{"compound": "Cd2HgTe4Zn", "space_group": "P3m1", "method": "Stillinger-Weber (force field)", "K_0 [GPa]": 46}
{"compound": "BBiSi2", "space_group": "I-42d", "method": "r2SCAN", "remark": "without LO-TO splitting", "highest-frequency Γ mode without LO–TO splitting [cm⁻¹]": 671}
{"compound": "HfO8Si2Sn", "space_group": "I-4m2", "method": "PBEsol", "remark": "without LO-TO splitting", "highest-frequency Γ mode without LO–TO splitting [cm⁻¹]": 993}
{"compound": "CoFK2O2", "space_group": "P-3m1", "method": "PBEsol", "calculated band gap [eV]": 0.9}
{"compound": "Ni3O8", "space_group": "R-3", "method": "PBEsol", "remark": "not the ground state", "magnetization M [μB/atom]": 0.3}
{"compound": "HgMg3S4", "space_group": "P-43m", "method": "PET-MAD-S 1.6 (machine-learned potential)", "remark": "without LO-TO splitting", "highest-frequency Γ mode without LO–TO splitting [cm⁻¹]": 346}
{"compound": "S6TiZr2", "space_group": "C2/m", "method": "LDA", "formation energy [eV per atom]": -1.8}
{"compound": "CaScZn4", "space_group": "Pmmm", "system": "-2% biaxial strain parallel to (001)", "method": "vdW-DF2", "calculated band gap [eV]": 0.0}
{"compound": "Al5GeNi4Ta2", "space_group": "I4/mmm", "method": "PBEsol", "V/N [Å3/atom]": 13}
{"compound": "Br5Cs4Tl", "space_group": "I4", "system": "-0.5% biaxial strain parallel to (001)", "method": "LDA", "V/N [Å3/atom]": 40}
{"compound": "GeSiSn", "space_group": "C2/m", "system": "-1.6% biaxial strain parallel to (100)", "method": "r2SCAN", "remark": "doubtful: the gap is so narrow that the bands may be crossed or inverted", "calculated lowest direct bandgap [eV]": 0.589}
{"compound": "B2CaGeO6", "space_group": "R-3", "method": "PET-OMat-S (machine-learned potential)", "remark": "without LO-TO splitting", "highest-frequency Γ mode without LO–TO splitting [cm⁻¹]": 1200}
{"compound": "LiZrRuBi", "space_group": "F-43m", "method": "PBEsol", "direction-averaged hole mass m_h (harmonic mean) [m0]": 0.637, "isotropic shear modulus μ (Hill approximation) [GPa]": 57.73, "Young's modulus (Voigt–Reuss–Hill average) [GPa]": 151.1, "second-order elastic constant C11 [GPa]": 188.5, "second-order elastic constant C12 [GPa]": 103.2}
{"compound": "AsAu2Cs3KP", "space_group": "Pm", "method": "r2SCAN", "V/N [Å3/atom]": 35}
{"compound": "GaIn3P4", "space_group": "R3m", "expt.": "In0.75Ga0.25P (P63mc): band gap = 1.6 eV (nanostructure, 10 K, photoluminescence assigned to band-to-band emission)", "method": "HSE06", "calculated band gap [eV]": 1.3}
{"compound": "Pd2Sc2Zn", "space_group": "Immm", "method": "optB88-vdW", "remark": "doubtful: it includes the strain energy of another functional's geometry", "formation energy [eV per atom]": -0.8}